r2SCAN meta-GGA gives Ru2PtPd [P4/mmm] a computed band gap Eg of 0.00 eV.
M06-2X predicts that AlBNP [P3m1] (at p = 10 GPa) has a computed band gap Eg of 4.14 eV.
HSE06 hybrid DFT gives CoScSi [P4/nmm] (lattice parameters set to LuCoSi values) a computed band gap Eg of 0.00 eV.
DD-RSH-CAM gives B2AsSb [R3m] a computed band gap Eg of 1.28 eV.
HSE06 hybrid DFT predicts that ZnNiRuY2 [Imm2] (under biaxial strain of +2% in the (001) plane) has a computed band gap Eg of 0.00 eV.
r2SCAN meta-GGA gives Ga2Ag2S3Te [C2] (under biaxial strain of +1.5% in the (001) plane) a computed band gap Eg of 1.24 eV.
GLLB-SC gives SrS2 [C2/c] a computed band gap Eg of 2.79 eV. When SrS2 (C2/c) is measured, the band gap is 2.47 eV (nanostructure, diffuse reflectance).
WC gives ZrIn2Cl6 [P-3m1] a computed band gap Eg of 2.56 eV.
HSE06+D3(BJ) gives BiS2 [P21] a computed band gap Eg of 1.50 eV. Experimentally, BiS2 (C2/m) has an optical gap of 1.1 eV (at an unstated temperature, by UV-Vis-NIR spectroscopy).
r2SCAN meta-GGA gives ScHfTi2O4 [P2/m] (on the lattice of ScHfTi2N4) a computed band gap Eg of 0.00 eV.
r²SCANh gives wurtzite AlN ([1-100]–[11-20] shear strain: +3%) a computed band gap Eg of 5.64 eV. Experimentally, unstrained AlN (2H, P63mc) has a band gap of 6.2 eV (300 K).
HISS gives Cd4Se2STe [Pm] a computed band gap Eg of 1.53 eV.
DFT (PBEsol) gives SnSiO4 [Cmmm] a computed band gap Eg of 2.11 eV.
DFT (PBEsol) gives TaGaBa2O6 [Fm-3m] a computed band gap Eg of 3.94 eV.
BEEF-vdW predicts that PbLu2I2 [R-3m] (under biaxial strain of -2.25% in the (0001) plane) has a computed band gap Eg of 0.00 eV.
r2SCAN meta-GGA gives Ga2AgHf [P4/mmm] (lattice parameters set to NbAgGa2 values) a computed band gap Eg of 0.00 eV.
PBEsol+DMFT gives Mn3MgSeSTe2 [Pm] (lattice parameters set to MgCd3SeSTe2 values) a computed band gap Eg of 1.95 eV.
HSE06 hybrid DFT gives RbCsIBr [Imm2] a computed band gap Eg of 4.69 eV.
HSE06 hybrid DFT gives AlGaN2 [R-3m] (at p = 4 GPa) a computed band gap Eg of 3.93 eV.
rMS-RPBEl predicts that C15 YIr2 [Fd-3m] has a computed band gap Eg of 0.00 eV. As measured, YIr2 (Fd-3m) has a band gap of 0 eV (a metal, no gap).
vdW-DF3-opt2 predicts that PtSe2I6 [P-1] (on the lattice of PtSe2Br6) has a computed band gap Eg of 0.51 eV.
MS2 gives Al2GaZnLa [Imm2] a computed band gap Eg of 0.00 eV.
HSE12 predicts that BeHg3Se2Te2 [R3m] (remark: doubtful) has a computed band gap Eg of 0.31 eV.
r²SCAN+rVV10 predicts that CaWO4 [P2/c] (-0.8% biaxial strain in the (100) plane) has a computed band gap Eg of 3.87 eV.
DFT (PBEsol) gives ZrTiAu8 [P4/m] a computed band gap Eg of 0.00 eV.
HISS gives Ga3InAs2SbP [Pm] a computed band gap Eg of 0.60 eV.
PBE0 gives GeO2 [Fddd] a computed band gap Eg of 5.16 eV. Measurements on GeO2 (amorphous) find an optical gap of 5.63 eV.
DFT (PBEsol) gives Ga3PAsSb [Cm] a computed band gap Eg of 0.33 eV.
DFT-LDA predicts that Al2Zn4Ag [C2/m] (lattice parameters set to MgZn4Al2 values) has a computed band gap Eg of 0.00 eV.
HISS gives Ba2GeSe4 [Ama2] (-2.4% (001) biaxial strain, out-of-plane dimension fixed) a computed band gap Eg of 3.00 eV.
HISS+SOC gives Nb2TaTi [F-43m] a computed band gap Eg of 0.00 eV.
HISS predicts that PtNiCr2N [P4/mmm] has a computed band gap Eg of 0.00 eV.